When Li2ZnSnSe4 (Pc) is measured, the volume is 24.45 Å³/atom (296 K, diffraction). We ran r2SCAN+rVV10 on wurtz-kesterite Li2ZnSnSe4 and found that its mean atomic volume is 24.4 Å3/atom.
When SrCaMgBi2 (Cmc21) is calculated with Boltzmann equation in r2SCAN+rVV10, the off-diagonal fraction κ_OD/κ_L at room temperature (BTE, r2SCAN) is 5.04 %, the max-to-min anisotropy ratio of the phonon thermal conductivity at room temperature from r²SCAN BTE calculations is 2.03, the lattice contribution to the thermal conductivity along the least conducting axis at room temperature, calculated by solving the BTE with the r²SCAN functional is 1.09 W/m-K, the average phonon linewidth-to-frequency ratio at room temperature from the Boltzmann transport equation with r2SCAN is 2.07 % and the average lattice thermal conductivity at room temperature (r2SCAN+rVV10) is 1.57 W/m-K.
We ran r2SCAN meta-GGA on FeSn2 (I4/mcm) and found that its a* − b* is 3.4.
We ran PBEsol against the same mixture relaxed again on Rb2Mn3Te4 (Ibam) (compare: mixture) and found that its formation energy with respect to competing phases (PBEsol) is -32 meV per atom.
When MgAl2SiN4 (Pmn2_1) (temperature: 900, bands: hse06, carriers: holes, doping: 19) is calculated with perturbation theory (r2SCAN), the electronic relative permittivity ε_el provided to AMSET is 4.1.
When Sc3Se (Cmcm) is calculated with r2SCAN meta-GGA, the net transport spin polarization along the majority-spin direction is 0.00 %, the minimum plasma energy ħω_p over all directions is 0.82 eV, the largest principal plasma frequency is 2.91 eV, the ρλ product is 31.8 10⁻¹⁶ Ω m², the (ρλ)_min (best transport axis) is 15.5 10⁻¹⁶ Ω m² and the ρ × λ (worst-case axis) is 156.9 10⁻¹⁶ Ω m².
When ZnIn2Te4 (I-4) is measured, the thermal conductivity is 2.1 W/(m K) (300 K). We ran r2SCAN meta-GGA on zinc indium telluride (I-4) and found that its lattice thermal conductivity κ_L in the c direction at room temperature from the phonon BTE with the r2SCAN functional is 3.66 W/m-K.
We ran r2SCAN+rVV10 on As2OS2 (P-1) and found that its D_calc is 3.81 g/cm³, its decomposition energy (negative if stable) is 66 meV per atom and its cohesive energy per atom is 3.51 eV per atom.
When the (102) facet of Ni3CuBe2 (P4/mmm) (NSP calculation) is calculated with r2SCAN+rVV10, the surface energy per unit area is 2.80 J/m².
When Mg6Cd3Tl (P2_1/m) is calculated with G0W0 from r2SCAN, the G0W0 electron lifetime at 2 eV is 10.1 fs, the electron λ_inel (2 eV, G₀W₀) is 9.1 nm, the electron λ_inel (5 eV, G₀W₀) is 1.8 nm, the quasihole lifetime at 2 eV from one-shot GW is 8.4 fs and the hole λ_inel (2 eV, G₀W₀) is 7.3 nm.
When Sr4GaSi3 (Pmm2) is calculated with r2SCAN meta-GGA, the D_calc is 3.66 g/cm³, the decomposition energy (negative if stable) is 3 meV per atom, the cohesive energy per atom is 3.55 eV per atom and the electronic density of states at the Fermi level N(E_F) is 0.24 per eV per atom.
We ran r2SCAN meta-GGA on SrBiFeTiO6 (R3) and found that its mean atomic volume is 12.4 Å3/atom.
When AgPN2 (I-42d) (temperature: 300) is calculated with Boltzmann equation in r2SCAN+rVV10, the r2SCAN BTE lattice thermal conductivity at room temperature, averaged over x, y and z is 17.08 W/m-K, the lattice contribution to the thermal conductivity along the least conducting axis at room temperature, calculated by solving the BTE with the r²SCAN functional is 16.58 W/m-K, the max-to-min anisotropy ratio of the phonon thermal conductivity at room temperature from r²SCAN BTE calculations is 1.05, the average phonon linewidth-to-frequency ratio at room temperature from the Boltzmann transport equation with r2SCAN is 1.50 % and the off-diagonal fraction κ_OD/κ_L at room temperature (BTE, r2SCAN) is 2.00 %.
We ran r2SCAN, with independent particles on tetradymite-type Hf2PTe2 (R-3m) (gap: HSE06) and found that its thickness for OD 3 at 193 nm is 60 nm, its film refractive index at 193 nm is 2.02 and its k_film(193 nm) is 1.77.
We ran r2SCAN meta-GGA on Ba4GaO (P2_1/m) and found that its formation enthalpy is -1.06 eV per atom.
When SrMo2O4(AsO4)2 (P2_1/c) is calculated with r2SCAN+rVV10, the D_calc is 4.42 g/cm³, the decomposition energy (negative if stable) is 31 meV per atom and the cohesive energy per atom is 5.20 eV per atom.
When LaMg3Ir (P2_1/m) is calculated with r2SCAN meta-GGA, the net magnetization is 0.00 μ_B/atom.
We ran HSE06 hybrid DFT on NbTe4Br (P-1) and found that its calculated band gap is 0.85 eV.
When V2GaC (P63/mmc) is calculated with r2SCAN meta-GGA, the calculated band gap is 0.00 eV.
We ran linear response in r2SCAN on Y2Cu2Si3 (Cmcm) and found that its EPC constant λ (r2SCAN, SOC-corrected where applicable) is 0.22.
When Zr8C4O3 (R-3m) is calculated with r2SCAN meta-GGA, the net magnetization is 0.00 μ_B/atom.
When ScV2O6 (P1) (temperature: 300) is calculated with Boltzmann equation in r2SCAN+U (remark: without scattering by spins), the average lattice thermal conductivity at room temperature (r2SCAN+U) is 4.10 W/m-K, the lattice thermal conductivity along the least conductive direction at room temperature (BTE, r2SCAN+U) is 2.99 W/m-K and the ratio of κ_ph along the most conductive direction to that along the least conductive (300 K, Boltzmann equation, r²SCAN+U) is 1.61.
We ran r2SCAN meta-GGA on the (010) facet of TlNbO4 (P2/c) and found that its ionization potential (IP) is 7.17 eV.
When the (001) facet of YCuSi2 (C2/m) is calculated with r2SCAN meta-GGA, the work function Φ is 3.95 eV.
We ran AMSET without the carriers' screening of phonons (r2SCAN's bands fitted to HSE06's, with spin-orbit coupling) on CsPN2 (C2/c) and found that its AMSET hole drift mobility at T = 600 K is 0.0 cm²/Vs, its AMSET-calculated p-type power factor maximized over carrier concentration at 600 K is 2.3 μW/(cm K²), its AMSET thermopower at 600 K for 10¹⁹ cm⁻³ hole doping is 566 μV K⁻¹, its peak p-type ZT at 600 K with an assumed lattice thermal conductivity is 0.13, its AMSET-calculated p-type mobility at 600 K along the axis with the second-highest mobility is 0.0 cm²/Vs and its Fröhlich scattering rate for holes in the pristine material at 600 K is 1587.4 per ps.
When CdBeS2 (Pna21) is calculated with r2SCAN+rVV10, the formation enthalpy is -0.99 eV per atom.
When Ti2WIn (Fm-3m) is calculated with r2SCAN meta-GGA, the formation enthalpy is -0.11 eV per atom.
When the (0001) facet of SrLa2Co (R3m) is calculated with r2SCAN meta-GGA, the surface energy per unit area is 0.34 J/m².
We ran r2SCAN meta-GGA on Pb3GeO5 (P21) and found that its orientationally averaged coefficient of linear thermal expansion α_L at room temperature from fully quasiharmonic r²SCAN calculations is 12.4 ×10⁻⁶ K⁻¹ and its proportion of the positive part of the thermal expansion coefficient α at room temperature cancelled by phonons with Grüneisen parameter γ < 0, from the r2SCAN functional is 4 %.
We ran optB86b-vdW on Ca3SnSe4 (P4/mmm) and found that its calculated direct gap E_g^dir is 0.40 eV.
We ran TASK on Ga4TeSe3 (Cm) and found that its calculated offset of the lowest direct gap above the band gap from the TASK meta-GGA is 0.00 eV.
When the (10-10) facet of Hf5Si3N (P6_3/mcm) is calculated with r2SCAN meta-GGA, the work function Φ is 4.37 eV.